{"compound": "BaLaNbO5", "space_group": "P-1", "method": "r²SCAN", "ΔHf [eV atom⁻¹]": -3.34}
{"compound": "SbB2CO6", "space_group": "P1", "method": "r²SCAN+rVV10", "ΔHf [eV atom⁻¹]": -1.90}
{"compound": "NiW2O7", "space_group": "Cc", "method": "r²SCAN+U+rVV10", "ΔHf [eV atom⁻¹]": -2.00}
{"compound": "Rh2S3", "space_group": "R-3c", "method": "r²SCAN", "ΔHf [eV atom⁻¹]": -0.63, "expt.": "Rh2S3 (orthorhombic, Pbcn): formation enthalpy -243 kJ/mol, or -0.504 eV/atom (298 K)"}
{"compound": "MnNi3", "space_group": "P63/mmc", "method": "PBEsol", "ΔHf [eV atom⁻¹]": -0.04}
{"compound": "ZrWO5", "space_group": "P21/c", "method": "r²SCAN+rVV10", "ΔHf [eV atom⁻¹]": -2.94}
{"compound": "LaCrO3", "space_group": "Imma", "method": "r²SCAN+U", "ΔHf [eV atom⁻¹]": -3.20, "expt.": "LaCrO3 (Pnma): formation enthalpy -1536 kJ/mol (298.15 K, from solid-state cell emf measured at 875-1175 K)"}
{"compound": "PdB3", "space_group": "P1", "method": "r²SCAN", "ΔHf [eV atom⁻¹]": -0.05}
{"compound": "BaAlSn3", "space_group": "P-6m2", "method": "r²SCAN", "ΔHf [eV atom⁻¹]": -0.30}
{"compound": "AlNO4", "space_group": "P-1", "method": "r²SCAN+rVV10", "ΔHf [eV atom⁻¹]": -1.46}
{"compound": "BiGaSiO5", "space_group": "C2/c", "system": "nonmagnetic calculation", "method": "r²SCAN", "ΔHf [eV atom⁻¹]": -2.18}
{"compound": "Cu3Au-type Ni3Pt", "method": "r²SCAN", "ΔHf [eV atom⁻¹]": -0.09}
{"compound": "BiSbS", "space_group": "P-3m1", "method": "r²SCAN+rVV10", "ΔHf [eV atom⁻¹]": -0.22}
{"compound": "hexagonal HfB2", "method": "r²SCAN", "ΔHf [eV atom⁻¹]": -1.07, "expt.": "formation enthalpy -1.16 eV/atom (298 K)"}
{"compound": "K2V3O8 fresnoite", "method": "HSE06", "ΔHf [eV atom⁻¹]": -2.49}
{"compound": "BaIn2BiSb", "space_group": "P2/m", "method": "r²SCAN+rVV10", "ΔHf [eV atom⁻¹]": -0.59}